Computed values

## matlockite-type BaBrF [P4/nmm]
r2SCAN+rVV10 results
formation energy: -3.5 eV/atom

## beta-WP2
DFT (r2SCAN) results
formation energy: -0.4 eV/atom

## Ru1 Te4 Zr4 [I4/m], no spin
DFT (r2SCAN) results
formation energy: -0.8 eV/atom

## Hf3Al [P63/mmc]
DFT (r2SCAN) results
formation energy: -0.2 eV/atom

## Ag8 Al8 Cd15 O32 Pd1 [C2]
DFT (r2SCAN) results
formation energy: -1.6 eV/atom

## Al2 Mn1 Rh1 [I4/mmm]
DFT (r2SCAN) results
formation energy: -0.7 eV/atom

## B1 Sc3 Tl1 [Pm-3m]
DFT (PBEsol) results
formation energy: -0.4 eV/atom

## Ba7 Ga32 O56 Zn1 [C2], no spin
DFT (r2SCAN) results
formation energy: -2.2 eV/atom

## Hf4AlC2N [P63/mmc]
DFT (r2SCAN) results
formation energy: -1.2 eV/atom

## ZnTiN2 [P3m1]
DFT (r2SCAN) results
formation energy: -1.0 eV/atom

## Cu3 Ga3 Se2 Te4 [C2]
DFT (r2SCAN) results
formation energy: -0.4 eV/atom

## Pd5 Y3 [P-62m]
DFT (r2SCAN) results
formation energy: -0.9 eV/atom

## I6 Na2 Nb1 [P321]
r2SCAN+rVV10 results
formation energy: -0.9 eV/atom

## In3 Te2 [R-3m]
r2SCAN+rVV10 results
formation energy: -0.3 eV/atom

## Cu1 Ga3 Pr1 [I4mm]
r2SCAN+rVV10 results
formation energy: -0.6 eV/atom

## Ge4SbTe5 [Immm]
r2SCAN+rVV10 results
formation energy: 0.0 eV/atom

## O9 Si3 Y2 [P63/mcm]
DFT (r2SCAN) results
formation energy: -3.4 eV/atom

## La24 Mn1 O48 Ti7 [Cm]
hybrid DFT (HSE06) results
formation energy: -3.4 eV/atom

## Ca1 Si3 Sr1 [Cmcm]
DFT (r2SCAN) results
formation energy: -0.5 eV/atom

## PbZnC8O8N12H20Cl4 [P-1]
HSE06+D3 results
formation energy: -0.7 eV/atom

## SrCuTeF [P4/nmm]
DFT (r2SCAN) results
formation energy: -2.1 eV/atom

## Np1 O12 Tm6 [R-3]
DFT (r2SCAN) results
formation energy: -3.9 eV/atom

## Ga1 La3 O6 [Cmc21]
DFT (r2SCAN) results
formation energy: -3.3 eV/atom

## Ba5Sc6O14 [Cmc21]
PBE0 results
formation energy: -3.2 eV/atom

## HfTi2 [Cmcm], no spin
DFT (r2SCAN) results
formation energy: 0.0 eV/atom

## LaVN3 [P1]
DFT (r2SCAN) results
formation energy: -1.3 eV/atom

## Ni11Ge2Se4 [P4mm]
r2SCAN+rVV10 results
formation energy: -0.3 eV/atom

## Al3 Pa4 [P6/mmm]
DFT (r2SCAN) results
formation energy: -0.2 eV/atom

## Sc5 Se2 [C2/c]
DFT (r2SCAN) results
formation energy: -1.0 eV/atom

## O1 Ta54 [P4/mmm], no spin
DFT (r2SCAN) results
formation energy: -0.1 eV/atom

## scheelite SmVO4
DFT (r2SCAN) results
formation energy: -3.3 eV/atom

## CaCN2 [R-3m]
DFT (r2SCAN) results
formation energy: -1.0 eV/atom
measured: formation enthalpy = -351 kJ/mol (at 298 K)